First-principles data

formula; symmetry; case; experimental value; functional; remark; result
Ga2Al2SbPAs2; Aem2; -; -; DFT-LDA; -; direction-averaged hole mass mh (harmonic mean) 0.152 mₑ
TaCrP8; C2, No. 5; -; -; PET-OMat-S (machine-learned potential); -; frequency of the lowest Γ-point optical mode (negative values denote imaginary frequencies) 122.5 cm^-1
Rb2TlVO4; P2_1/m, No. 11; -; -; PBE+U; -; "lattice parameter a 7.438 Å; cell parameter along the b axis 6.169 Å; length of lattice vector c 7.992 Å; interaxial angle β in the conventional cell 109.6 °"
CaHgFe4O8; R3m, No. 160; -; -; PET-OMat-S (machine-learned potential); -; bulk elastic modulus 123 GPa
Ga5AlP6; P31m; -; -; PET-OMat-S (machine-learned potential); -; mean atomic volume 20.9 Å³ per atom
tungsten disulfide; P6_3/mmc, No. 194; uniaxial [1-100] strain of +3%; unstrained WS2 (P63/mmc): volume 17.68 Å³/atom (diffraction); PBE+D3(BJ); -; mean atomic volume 17.8 Å³ per atom
YAl2BN4; Pm, No. 6; -; -; GGA-PBE; -; average distance from the Y site to its 4 nearest neighbors 2.185 Å
HfGe3O8; Cmmm, No. 65; -; -; GGA-PBE; -; direction-averaged hole mass mh (harmonic mean) 1.653 mₑ
Ge2N2O; Imm2; -; -; MACE-MPA-0 (machine-learned potential); -; "polycrystalline shear modulus in the Voigt-Reuss-Hill approximation 45.85 GPa; VRH Young's modulus 114.3 GPa; ΔE relative to Cmc21 28.83 meV atom⁻¹"
Nb2Ta3C5; C2/m, No. 12; -; -; PET-MAD-S 1.6 (machine-learned potential); -; mean atomic volume 11.2 Å³ per atom
PdCuIn4; I422, No. 97; -; -; PET-OMat-S (machine-learned potential); -; "polycrystalline shear modulus in the Voigt-Reuss-Hill approximation 13.10 GPa; VRH Young's modulus 36.87 GPa; elastic tensor component C11 88.52 GPa; elastic tensor component C12 56.03 GPa; elastic tensor component C13 54.97 GPa; elastic tensor component C33 85.10 GPa"
AgLiSe; P4/mmm, No. 123; -; -; GGA-PBEsol; -; frequency of the lowest Γ-point optical mode (negative values denote imaginary frequencies) -66.70 cm^-1
niningerite (magnesium sulfide); -; -; highest zone-centre phonon 240 cm⁻¹ (infrared spectroscopy); GGA-PBEsol; without LO-TO splitting; highest phonon wavenumber at q = 0 (without LO–TO splitting) 244 cm^-1
magnesium iodide; R-3m, No. 166; ε_biax = +3% in the (0001) plane, all other strains zero; -; PBE+D3(BJ); -; frequency of the lowest Γ-point optical mode (negative values denote imaginary frequencies) 62.04 cm^-1
MgGaAlSe4; I-4, No. 82; at a pressure of 1 GPa; -; HSE06 hybrid DFT; -; calculated lowest direct bandgap 3.406 eV
SnGeSi2O8; Cmmm, No. 65; -; -; PET-MAD-S 1.6+D3(BJ) (machine-learned potential); -; ΔE vs. Immm order -4.652 meV atom⁻¹
WMoSe6; Amm2, No. 38; -; -; PET-MAD-S 1.6 (machine-learned potential); "doubtful: it relaxed to a cell whose proportions differ from the given one's by over 8%; without LO-TO splitting"; highest phonon wavenumber at q = 0 (without LO–TO splitting) 279 cm^-1
Mn2SbBr; R3m; -; -; rev-vdW-DF2; -; "density 5.763 g cm⁻³; mean nearest-neighbour (NN) spacing 2.542 Å; lattice parameter a 3.720 Å; length of lattice vector c 22.47 Å; average distance from the Sb site to its 3 nearest neighbors 2.637 Å"
GeSiO4; Cmmm, No. 65; ε_biax = +1.6% in the (001) plane, all other strains zero; -; SevenNet-l3i5 (machine-learned potential); -; "total energy per atom referenced to zero strain 6.680 meV atom⁻¹; average in-plane normal stress (+ tensile, − compressive) 7.252 GPa"
tetragonal barium titanate; -; biaxially strained by +1.5% in the (001) plane; unstrained BaTiO3 (P4mm): smallest direct gap 3.05 eV (298 K, optical absorption); GW (G0W0@PBE); -; calculated lowest direct bandgap 3.674 eV
TiSiO4; P2; at 5 GPa; -; r²SCAN+rVV10; doubtful; electron band mass 3.01 mₑ
Hg6S3SeTe2; P3m1, No. 156; -; -; PET-OMat-S (machine-learned potential); -; E_form -0.12 eV/atom
RbNiCl3; P63/mmc; +1% uniaxial strain along [0001]; -; GGA-PBE; -; net spin moment 0.40 μ_B/atom
Ga4Sb3As; P-43m, No. 215; -; -; DFT-LDA; -; average DOS within approximately ±0.2 eV of the Fermi level 0.022 states/eV per atom